crystal; space group; system; method; remark; result; measured
Na2KVF6; No. 225; -; SevenNet-0 (machine-learned potential); without LO-TO splitting; highest optical phonon frequency at Γ 535 1/cm; -
TaNbO5; Imma; -; MACE-MPA-0 (machine-learned potential); -; heat of formation -2.9 eV atom⁻¹; -
HfTiTa2O8; No. 21; -; DFT-LDA; doubtful: it includes the strain energy of another functional's geometry; heat of formation -3.3 eV atom⁻¹; -
Fe4Co2PtNi; Amm2; -; EAM (force field); doubtful: it relaxed to a cell whose proportions differ from the given one's by over 8%; "Voigt–Reuss–Hill shear modulus 70.32 GPa; VRH-averaged elastic modulus E 188.6 GPa; VRH Poisson's ratio 0.341; polycrystalline P-wave velocity 5.197 km/s; transverse sound velocity vt of the polycrystalline aggregate 2.553 km/s; θD from the mean sound velocity 378.7 K"; -
zinc-blende GeC; No. 216; -2.25% biaxial strain parallel to (110); GW (G₀W₀@PBEsol); -; computed bandgap 2.0 eV; -
CaPb2Zr3O9; No. 38; -; GGA-PBEsol; -; heat of formation -2.8 eV atom⁻¹; -
ScGa2Y3N6; No. 8; at the lattice parameters of ScGa2In3N6; RPBE; -; computed bandgap 2.3 eV; -
Bi2O2Se; No. 139; -0.8% biaxial strain parallel to (110); GGA-PBEsol; -; "lattice parameter along the a axis 3.871 Å; c-axis length 12.05 Å; mass density 9.726 g/cm3; average nearest-neighbor distance 2.497 Å; shortest bond length from Se to its first coordination sphere 3.233 Å; maximum first-shell Se–neighbour separation r_max 3.871 Å"; unstrained Bi2O2Se (tetragonal layered, I4/mmm): a = 3.88, c = 12.16 Å